Calculated properties

Formula; Space group; Case; experiment; Theory; Computed smallest direct gap [eV]
TlAlPAs; Pmm2; at 1 GPa; -; revTPSS; 0.188
cubic perovskite barium zirconate; -; -; smallest direct gap 5.3 eV (cubic perovskite, Gamma-Gamma); HSE06@PBE; 5.296
GeSiS4; I-4; +3% uniaxial strain along [001], other dimensions held; -; GW (G0W0@PBE); 3.951
CsSnI2Br perovskite; P4/mmm, #123; +1.5% uniaxial strain along [100]; CsSnI2Br (alloy, Pm-3m): band gap 1.37 eV (film, optical absorption onset); DFT-PBE; 0.157
Cu2InAlO4; P-3m1, #164; -; -; PBE+D3; 1.222
Sn2Ge3SiN8; Pm; -; -; PBE0@PBE; 3.177
Y2TiN2O2; P-6m2, #187; at 2.5 GPa; -; DFT-PBE; 1.548
Zn5Se4Te; I-4m2, #119; +3% shear strain between [110] and [001]; -; AM05; 1.147